Task: estimate the HISS result for the (10-10) surface plane of rhombohedral discandium trisulfide (Sc2S3) in R-3c, #167 (7.4 Å film).
Answer: calculated band gap 3.14 eV
In experiments on Sc2S3 (Fddd), the optical gap is 2.53 eV (at an unstated temperature, by diffuse reflectance, on a powder).

Q: What does r²SCAN+rVV10 give for Al at a substitutional site (site 1 of 2) in graphite (carbon) in P63/mmc, #194 (1 in 48) (remark: doubtful: the cell's symmetry or starting geometry may have kept it from a lower structure)?
A: The lattice constant a is 2.493 Å, the lattice constant c is 6.663 Å, the mean distance from the doped site to its 3 nearest neighbours is 1.725 Å and the change in volume per atom is 3.602 %.

Task: estimate the HSE12s result for a neutral Ag self-interstitial in rhombohedral Ag4Al3 in R3m, #160 (28-atom cell) (remark: doubtful).
Answer: density of states within about 0.4 eV of the Fermi level 0.215 states/eV per atom

Task: estimate the mTASK result for the (101) surface plane of tetragonal Ru2Al3 in I4/mmm, #139 (12.0 Å film).
Answer: density of states within about 0.2 eV of the Fermi level 0.280 states/eV per atom

Task: estimate the HSE06 result for the (11-20) surface plane of rhombohedral ordered In0.25Al0.75N in R3m, #160 (4.8 Å film).
Answer: electron affinity 3.65 eV

Task: estimate the optB88-vdW result for the (001) surface plane of monoclinic strontium zirconium trioxide (SrZrO3) in C2/c, #15 (11.1 Å film).
Answer: ionization potential 5.12 eV

Task: estimate the r2SCAN result for a neutral Ge-on-Sn antisite (4-fold site) in tetragonal ordered LaIr2Sn1.5Ge0.5 in P-4m2, #115 (30-atom cell).
Answer: mean outward shift of the defect site's first shell of neighbours -0.125 Å and largest shift of a host atom 0.125 Å

Q: What does r²SCAN+SOC give for the (100) surface plane of tetragonal MgY2Cu2 in P4/mbm, #127 (7.6 Å film)?
A: The work function is 3.31 eV.

Q: What does HSE06 give for W substituting for Co in Mn2CoAl in F-43m (12.5% W) (remark: doubtful: the moment doesn't fit the electron count, so bands are partly filled on this k-mesh)?
A: The calculated gap between filled and empty levels is 0.000 eV, the net spin moment of the cell is 61.75 μB and the largest spin moment on one atom is 3.772 μB.

Q: What does PBEsol give for orthorhombic LiHg2InS4 in Pmn21, #31?
A: The formation energy is -0.58 eV/atom.

Q: What does r2SCAN give for the (11-20) surface plane of rhombohedral LaNi2In in R-3m, #166 (6.6 Å film)?
A: The mean distance to the nearest neighbour is 2.572 Å, the distance between the film's outermost nuclei is 4.673 Å and the shortest distance between two atoms is 2.483 Å.

Q: What does PBEsol give for a neutral missing Fe atom (next to 4 Fe and 4 Si) in tetragonal triiron silicide (Fe3Si) in P4/mmm, #123 (32-atom cell, Fe-rich)?
A: The formation energy is 1.36 eV.

Q: What does r2SCAN give for the (11-20) surface plane of hexagonal YScCTe in P63mc, #186 (9.2 Å film)?
A: The ionization potential is 4.49 eV.

Task: estimate the r2SCAN result for monoclinic LaIrO4 in P21/c, #14.
Answer: volume 13.2 Å³/atom

Task: estimate the PBEsol result for neutral Ne at an interstitial site in tetragonal ordered Cs0.5K0.5NaTe in P4mm, #99 (24-atom cell, from the pure elements).
Answer: formation energy 0.29 eV

Task: estimate the MACE-MPA-0 (machine-learned potential) result for a neutral Sc vacancy in Sc3InS in Pm-3m (40-atom cell, from the pure elements).
Answer: formation energy 1.06 eV

Task: estimate the r²SCAN+rVV10 result for the (100) surface of Pd2GeSi in P21 (14.8 Å film).
Answer: density of states within about 0.2 eV of the Fermi level 0.326 states/eV per atom

Task: estimate the PBEsol result for a neutral missing Hg atom (next to 1 Se and 3 Te) in triclinic Hg2Zn5Se2Te5 in P1, #1 (28-atom cell, from the pure elements).
Answer: formation energy 1.37 eV

Task: estimate the HSE06 result for hexagonal PtCu6Zn in P-6m2, #187.
Answer: density of states within about 0.4 eV of the Fermi level 0.262 states/eV per atom

Task: estimate the r²SCAN+rVV10 result for a neutral missing Ga atom (site 6 of 8) in trigonal ordered GaTe0.125Se0.75S0.125 in P3m1, #156 (48-atom cell, from the pure elements).
Answer: formation energy 1.50 eV

Task: estimate the HSEsol result for the (001) surface plane of monoclinic Ca2WO5 in C2, #5 (16.1 Å film).
Answer: calculated smallest direct gap 5.191 eV

Task: estimate the HISS+SOC result for a 2D sheet of orthorhombic GaSBr in Pmn21, #31 (2 layers).
Answer: calculated smallest direct gap 3.990 eV

Q: What does r²SCAN+SOC give for an Ag atom occupying a Ru lattice site (next to 6 Cu and 6 Ru) in rhombohedral Ru2Ni2Cu3 in R3m, #160 (25% Ag)?
A: The density of states within about 0.4 eV of the Fermi level is 0.903 states/eV per atom.

Task: estimate the HISS+SOC result for the (11-20) surface of CaLa2P in R-3m (6.0 Å film).
Answer: work function 2.66 eV

Task: estimate the r2SCAN result for the (110) surface plane of monoclinic Au4Cu5Zn in C2/m, #12 (11.2 Å film).
Answer: density of states within about 0.2 eV of the Fermi level 0.311 states/eV per atom

Q: What does optB86b-vdW give for a Mn atom occupying a Nb lattice site (6-fold site) in rhombohedral Nb2V2C3 in R3m, #160 (1 in 8) (remark: doubtful: it includes the strain energy of another functional's geometry)?
A: The substitution energy is 1.90 eV.

Q: What does LDA give for the (010) surface plane of orthorhombic Mg2CdS2Se in Cmc21, #36 (3.6 Å film) (remark: doubtful: it includes the strain energy of another functional's geometry)?
A: The surface energy is 0.46 J/m2.

Task: estimate the EAM (force field) result for Ti4CoNiAl5 in Pm (remark: doubtful: it relaxed to a cell whose proportions differ from the given one's by over 8%).
Answer: shear modulus (Hill average) 27.06 GPa, Young's modulus (Hill average) 70.99 GPa, highest zone-centre vibration of the computed cell 292.8 cm⁻¹, Poisson's ratio (Hill average) 0.312, longitudinal speed of sound in a polycrystal 4.948 km/s and transverse speed of sound in a polycrystal 2.587 km/s

Task: estimate the LDA result for the (101) surface of Zr5Ru4Ni in P4/mmm (9.5 Å film) (remark: doubtful: it includes the strain energy of another functional's geometry).
Answer: surface energy 2.80 J/m2

Task: estimate the PBEsol result for hexagonal MgZnAl in P-62m, #189.
Answer: formation energy -0.06 eV/atom

Task: estimate the r2SCAN result for monoclinic Sn2GeC in C2/m, #12.
Answer: mean distance from Ge to its 4 nearest neighbours 2.434 Å and mean distance from C to its 4 nearest neighbours 2.198 Å

Task: estimate the CAM-B3LYP result for trigonal silver fulminate (AgNCO).
Answer: calculated widest gap near the Fermi level 7.335 eV and calculated gap between filled and empty levels 7.335 eV